Task: estimate the r²SCAN result for HfWTi2O8 in Pm (-4.5% axial strain in the [100] direction).
Answer: length of lattice vector a 4.509 Å, unit cell dimension b 3.035 Å, unit cell dimension c 9.691 Å, mass density 7.337 g cm⁻³, mean NN distance 1.964 Å and shortest W nearest-neighbour distance 1.886 Å

Measurements on CrPbO4 (P21/c) find a volume of 14.62 Å³/atom (diffraction).
Task: estimate the SevenNet-l3i5 (machine-learned potential) result for CrPbO4 in Cmmm.
Answer: mean atomic volume 12.2 Å³ per atom

When GaAs (F-43m) is measured, the volume is 22.59 Å³/atom (diffraction).
Q: What does Tersoff (force field) give for SC16 gallium arsenide?
A: The mean atomic volume is 20.5 Å³ per atom.

Q: What does r2SCAN+rVV10 give for siderite (iron carbonate) in R-3c (remark: not the ground state)?
A: The net spin moment is 0.00 Bohr magnetons per atom.

Task: estimate the r²SCAN result for NbSi in Cmmm.
Answer: mass density 6.408 g cm⁻³, mean NN distance 2.590 Å, length of lattice vector a 3.559 Å, unit cell dimension b 4.681 Å, unit cell dimension c 3.765 Å and average of the 12 shortest interatomic distances from the Nb site 2.845 Å

Task: estimate the PBEsol result for CoPt3Ni2Cu6 in Pmm2.
Answer: average DOS within approximately ±0.4 eV of the Fermi level 0.817 states/eV per atom, spin polarisation near the Fermi level -22.59 % and highest spin magnetic moment among all atomic sites 1.603 Bohr magnetons

Measurements on unstrained GaN (wurtzite, P63mc) find a bulk modulus of 195 GPa.
Task: estimate the LDA result for wurtzite gallium nitride in P63mc (at the lattice parameters of AlN).
Answer: K0 301 GPa

Q: What does TPSS give for a freestanding sheet of lead iodide (PbI2) (biaxial strain ε∥ = +1%)?
A: The lowest q = 0 optical phonon frequency ν_opt (minus sign if imaginary) is 56.05 1/cm.

Task: estimate the PBE result for Bi4O4SeTe in C2/m.
Answer: length of lattice vector a 13.24 Å, unit cell dimension b 3.976 Å, unit cell dimension c 7.953 Å, mass density 9.185 g cm⁻³, mean NN distance 2.549 Å and angle β between the conventional lattice vectors a and c 107.1 degrees

As measured, TaGa3 (I4/mmm) has a volume of 16.05 Å³/atom (diffraction).
Task: estimate the PBEsol result for TiAl3-type TaGa3.
Answer: mean atomic volume 15.6 Å³ per atom

Task: estimate the BLYP result for CaCrO3 in Pm-3m (at 2.5 GPa).
Answer: net spin moment 0.40 Bohr magnetons per atom

Experiment gives unstrained Zr (hcp, P63/mmc) a = 3.23, c = 5.15 Å (polycrystal, 97.6% purity, textured) and a density of 6.53 g/cm³ (293 K).
Task: estimate the PBEsol result for alpha-zirconium in P63/mmc ((0001) plane strained biaxially by -2.4%).
Answer: length of lattice vector a 3.108 Å, unit cell dimension c 5.238 Å, mass density 6.913 g cm⁻³, mean NN distance 3.108 Å, shortest Zr nearest-neighbour distance 3.108 Å and maximum first-shell bond length around zirconium 3.175 Å

Measurements on unstrained MgO (Fm-3m) find a band gap of 7.7 eV (direct, optical).
Q: What does r²SCAN give for zinc-blende magnesium oxide (at the lattice parameters of ZnO)?
A: The calculated band-gap energy is 4.34 eV.

Task: estimate the Stillinger-Weber (force field) result for ordered Hg0.5Zn0.5S in Cm ((001) plane strained biaxially by -0.8%).
Answer: mean atomic volume 22.2 Å³ per atom

Q: What does PBEsol give for GaAl7P8 in Pm?
A: The K0 is 87 GPa.

Q: What does PBE give for Hf2S3O in P21 ((001) plane strained biaxially by +2.4%)?
A: The length of lattice vector a is 5.984 Å, the unit cell dimension b is 6.126 Å, the unit cell dimension c is 6.487 Å, the mass density is 6.585 g cm⁻³, the mean NN distance is 2.306 Å and the shortest O nearest-neighbour distance is 2.101 Å.